Computed values

MnMgS2 (#12), +0.75% shear strain between [001] and [010] | PBE | theoretical E_gap: 0.94 eV
TiFeBiPbO6 (#44), -0.5% biaxial strain in the (100) plane | LDA | theoretical E_gap: 0.65 eV
rock-salt silver chloride (#225) | HSE06@PBE | theoretical E_gap: 2.34 eV [observed: band gap = 3.2 eV (298 K)]
Al3As2Sb (#8), +1% biaxial strain in the (001) plane | HSE06@PBE | theoretical E_gap: 1.73 eV
WZ indium phosphide, -0.8% uniaxial strain along [1-100] | GW (G₀W₀@PBEsol) | theoretical E_gap: 1.19 eV [observed: InP (P63mc): band gap = 1.42 eV (nanostructure, 300 K, photoluminescence)]
Zn5S4Se (Imm2) | PBEsol | theoretical E_gap: 1.76 eV
elpasolite cesium sodium yttrium fluoride | HSE06@PBE | theoretical E_gap: 9.03 eV
SnTiMg4O8 (#216), +3% shear strain between [110] and [001] | HSE06 | theoretical E_gap: 4.67 eV
V3MoO8 (#12), -1.5% biaxial strain in the (001) plane | r2SCAN | theoretical E_gap: 0.00 eV
GaP (gallium phosphide) (#166), +1.5% biaxial strain in the (0001) plane | HSE06@PBE | theoretical E_gap: 1.58 eV [observed: unstrained GaP (F-43m): band gap = 2.27 eV]
RuNb (#123) | PW91 | theoretical E_gap: 0.00 eV
CrB-type calcium monosilicide, -3% uniaxial strain along [010] | PBE | theoretical E_gap: 0.00 eV
W2MoO9 (Cmmm), +2% biaxial strain in the (010) plane, other dimensions held | vdW-DF-cx (remark: doubtful: the gap is so narrow that the bands may be crossed or inverted) | theoretical E_gap: 0.11 eV
wurtzite-derived zinc silicon nitride, +1.5% uniaxial strain along [100], other dimensions held | HSE06@PBE | theoretical E_gap: 4.79 eV
AlBN2 (P3m1), +2.4% uniaxial strain along [0001] | PBE0@PBE | theoretical E_gap: 5.89 eV
InGa2N3 (P3m1), -1% biaxial strain in the (0001) plane | PBE+D3(BJ) | theoretical E_gap: 0.51 eV
monoclinic lithium sulfate, -2.25% uniaxial strain along [010] | r2SCAN | theoretical E_gap: 6.95 eV
PdNiSi2 (Pmn21), -3.6% biaxial strain in the (010) plane | LDA | theoretical E_gap: 0.00 eV
Zn2HgCdSe4 (#156), +3% biaxial strain in the (0001) plane, other dimensions held | PBE0 | theoretical E_gap: 1.44 eV
ScLiS2 (#187) | GW (G₀W₀@PBE) | theoretical E_gap: 2.53 eV
alpha-tungsten trioxide (#130), +3.6% biaxial strain in the (001) plane | PBE0@PBE | theoretical E_gap: 2.77 eV [observed: unstrained WO3 (P21/c): band gap = 2.7 eV]
GeSb2Te4 (GST124), nanosheet | HSE06 | theoretical E_gap: 0.67 eV
HfSiO4 (hafnium silicate) (#216), +2% biaxial strain in the (001) plane | HSE06@PBE | theoretical E_gap: 6.29 eV [observed: unstrained HfSiO4 (amorphous): band gap = 6.0 eV]
gamma-molybdenum monocarbide (#187) | PBE+SOC | theoretical E_gap: 0.00 eV [observed: MoC (NaCl type, Fm-3m): band gap = 0 eV (a metal, no gap)]